{"formula": "Ti6PdPt", "sg": "Pm-3", "case": "+1.5% (110) biaxial strain", "xc": "DFT (r2SCAN)", "average volume per atom [Å^3/atom]": 16.1}
{"formula": "Ga3PAs2", "sg": "P6_3mc", "xc": "DFT (r2SCAN)", "average volume per atom [Å^3/atom]": 21.9}
{"formula": "Ba2AgO2F", "sg": "R-3m", "xc": "DFT (r2SCAN)", "average volume per atom [Å^3/atom]": 22.6}
{"formula": "OsGe", "sg": "P213", "xc": "DFT (r2SCAN)", "average volume per atom [Å^3/atom]": 14.7}
{"formula": "Ga4PAsSb2", "sg": "Pmm2", "case": "[010] axis strained uniaxially by -1.5%", "xc": "hybrid DFT (HSE06)", "average volume per atom [Å^3/atom]": 24.9}
{"formula": "Ba3PtO4", "sg": "I4/mmm", "xc": "hybrid DFT (HSE06)", "average volume per atom [Å^3/atom]": 18.1}
{"formula": "Mg2Zn3S3Te2", "sg": "R3m", "case": "[1-100] axis strained uniaxially by +1%", "xc": "PET-OMat-S (machine-learned potential)", "average volume per atom [Å^3/atom]": 25.2}
{"formula": "Hg2STe", "sg": "P-4m2", "xc": "DFT-LDA", "average volume per atom [Å^3/atom]": 29.1}
{"formula": "SnGe5N8", "sg": "F-43m", "case": "+1.6% (001) biaxial strain", "xc": "DFT (r2SCAN)", "average volume per atom [Å^3/atom]": 10.6}
{"formula": "Sr6GeO8", "sg": "Fm-3m", "xc": "DFT (PBEsol)", "average volume per atom [Å^3/atom]": 16.5}
{"formula": "Nb2GaC", "sg": "R3m", "xc": "r2SCAN+SOC", "average volume per atom [Å^3/atom]": 14.4}
{"formula": "Fr2Li2Hg2Te3Se", "sg": "C2", "xc": "DFT (PBEsol)", "average volume per atom [Å^3/atom]": 32.0}
{"formula": "BiSAt", "sg": "P2_1/m", "case": "[100] axis strained uniaxially by +1.5%", "xc": "BEEF-vdW", "average volume per atom [Å^3/atom]": 41.1}
{"formula": "HfZr3Mo4N4", "sg": "I4mm", "xc": "MACE-MPA-0 (machine-learned potential)", "average volume per atom [Å^3/atom]": 13.5}
{"formula": "rock-salt ScP", "sg": "Fm-3m", "xc": "TM", "average volume per atom [Å^3/atom]": 18.5, "observed": "volume = 18.74 Å³/atom (diffraction)"}
{"formula": "Co3N (tricobalt nitride)", "sg": "P6_322", "case": "[0001] axis strained uniaxially by +0.75%", "xc": "hybrid DFT (HSE06)", "remark": "doubtful", "average volume per atom [Å^3/atom]": 11.2}
{"formula": "MgSrZnN2", "sg": "I4mm", "xc": "DFT-LDA", "average volume per atom [Å^3/atom]": 15.4}
{"formula": "PbZnSeTe", "sg": "R3m", "xc": "DFT (r2SCAN)", "average volume per atom [Å^3/atom]": 33.5}
{"formula": "Al3B3As4Sb2", "sg": "P3m1", "case": "-1.5% biaxial strain in the (0001) plane", "xc": "DFT (r2SCAN)", "average volume per atom [Å^3/atom]": 19.5}
{"formula": "Tl3Ga3SeS2Te3", "sg": "P1", "case": "pressure: 1 GPa", "xc": "PET-OMAD-S+D3(BJ) (machine-learned potential)", "average volume per atom [Å^3/atom]": 23.4}
{"formula": "Hf3N2", "sg": "C2/m", "xc": "r2SCAN+D3(BJ)", "average volume per atom [Å^3/atom]": 13.7}
{"formula": "TiNbMoZn", "sg": "P4mm", "xc": "hybrid DFT (HSE06)", "average volume per atom [Å^3/atom]": 16.0}
{"formula": "Ge2STe", "sg": "Cm", "case": "+0.5% (001) biaxial strain", "xc": "DFT (PBEsol)", "average volume per atom [Å^3/atom]": 22.9}
{"formula": "Ca3BN3", "sg": "P4/mmm", "xc": "rev-vdW-DF2", "average volume per atom [Å^3/atom]": 14.7, "observed": "volume = 14.78 Å³/atom (diffraction)"}
{"formula": "YTeF", "sg": "Cmcm", "xc": "PET-MAD-S 1.6 (machine-learned potential)", "average volume per atom [Å^3/atom]": 25.1}
{"formula": "Sn2CGe", "sg": "I-42d", "xc": "DFT (r2SCAN)", "average volume per atom [Å^3/atom]": 21.6}
{"formula": "KRhTe2", "sg": "P-3m1", "xc": "OFR2", "average volume per atom [Å^3/atom]": 27.5}
{"formula": "AlB2-type scandium diboride", "case": "-0.8% (0001) biaxial strain", "xc": "TM", "average volume per atom [Å^3/atom]": 9.8, "observed": "unstrained ScB2 (P6/mmm): volume = 10.08 Å³/atom (diffraction)"}
{"formula": "HfZrS3Se", "sg": "Pm", "case": "[001] axis strained uniaxially by +2%", "xc": "HSE06+D3", "average volume per atom [Å^3/atom]": 24.0}
{"formula": "LiTlO", "sg": "R-3m", "xc": "DFT-LDA", "average volume per atom [Å^3/atom]": 14.2}
{"formula": "Ga2AlPAs2", "sg": "Cm", "xc": "DFT-LDA", "average volume per atom [Å^3/atom]": 21.4}
{"formula": "CaCuGa2Ge", "sg": "I4mm", "xc": "DFT (PBEsol)", "average volume per atom [Å^3/atom]": 18.0}